{"formula": "tetragonal I₄Te", "sg": "I4₁/amd", "xc": "revPBE", "remark": "it relaxed far from the starting structure", "lattice constant a [Å]": 22.106, "lattice constant c [Å]": 13.681, "lab value": "a = 16.12, c = 11.2 Å (tetragonal, X-ray diffraction)"}
{"formula": "matlockite-type SrClF", "sg": "P4/nmm", "xc": "optB88-vdW", "volume [Å³/atom]": 19.8, "lab value": "volume = 19.74 Å³/atom (diffraction)"}
{"formula": "CdI2-type GeI2", "sg": "P-3m1", "case": "on the r2SCAN+rVV10 structure", "xc": "G0W0@r²SCAN, plus r²SCAN's shift by spin-orbit coupling", "computed least direct gap [eV]": 2.74, "lab value": "band gap = 2.59 eV (optical measurement)"}
{"formula": "YAl2", "sg": "Fd-3m", "xc": "vdW-DF2", "elastic constant C33 [GPa]": 159, "elastic constant C44 [GPa]": 49.0, "elastic constant C66 [GPa]": 49.0}